Calculated properties

According to r²SCAN+rVV10, AgCuAl2Te4 (I-42m) has a formation energy of -0.38 eV per atom.
At the r2SCAN meta-GGA level, pyrite-type palladium diarsenide shows a formation energy of -0.34 eV per atom.
At the r2SCAN meta-GGA level, InPd2Sr2 (C2/c, no. 15) shows a formation energy of -0.71 eV per atom.
At the r²SCAN+U level, W2NiLi2O8 (P-1, no. 2) shows a formation energy of -2.18 eV per atom.
According to r²SCAN+rVV10, CdBa2As2 (Cmc2_1, no. 36) has a formation energy of -1.16 eV per atom.
According to r²SCAN+U, WNiLaNaO6 (P2_1/m, no. 11) has a formation energy of -2.52 eV per atom.
As measured, LiPF6 (R-3) has a formation enthalpy of -2296 kJ/mol (298.15 K). At the r2SCAN meta-GGA level, lithium hexafluorophosphate (R-3, no. 148) shows a formation energy of -2.96 eV per atom.
According to r2SCAN meta-GGA, ThOs4As12 (Im-3) has a formation energy of -0.44 eV per atom.
At the r2SCAN meta-GGA level, PdZnSr2O5 (Cmc2_1, no. 36) shows a formation energy of -1.92 eV per atom.
According to r²SCAN+U, VSnZnF6 (P-31c, no. 163) has a formation energy of -2.61 eV per atom.
According to r2SCAN meta-GGA, Ca6PdO8 (Fm-3m) has a formation energy of -2.72 eV per atom.
At the r2SCAN meta-GGA level, Sr3Zr2Nb2O12 (R-3m) shows a formation energy of -3.33 eV per atom.
At the r2SCAN meta-GGA level, ordered Hg0.25Zn0.75S (P-43m, no. 215) shows a formation energy of -0.77 eV per atom.
According to r²SCAN+rVV10, MgZnSe2 (Pmc21) has a formation energy of -1.12 eV per atom.
According to r2SCAN meta-GGA, BaAlF5 (P212121) has a formation energy of -4.07 eV per atom.
At the r²SCAN+rVV10 level, HgCd4S5 (R3m) shows a formation energy of -0.67 eV per atom.
According to r2SCAN meta-GGA, AuO (C2/c) has a formation energy of -0.12 eV per atom.
According to r2SCAN meta-GGA, GaZn2AgO4 (I-42m, no. 121) has a formation energy of -1.45 eV per atom.
According to r2SCAN meta-GGA, TaGaSr4O8 (Cmmm, no. 65) has a formation energy of -3.04 eV per atom.
At the r²SCAN+U level, LaNiB3O7 (Cmme) shows a formation energy of -2.79 eV per atom.
According to r2SCAN meta-GGA, WZn2MgN4 (I-42m, no. 121) has a formation energy of -0.63 eV per atom.
At the r2SCAN meta-GGA level, Bi2NdO4Cl (P4/mmm, no. 123) shows a formation energy of -2.17 eV per atom.
In experiments on FeSi (P213), the formation enthalpy is -80.3 kJ/mol (298 K). At the r2SCAN meta-GGA level, iron monosilicide (Pm-3m, no. 221) shows a formation energy of -0.27 eV per atom.
At the r²SCAN+rVV10 level, CeSe2S (P2_1/m, no. 11) shows a formation energy of -1.50 eV per atom.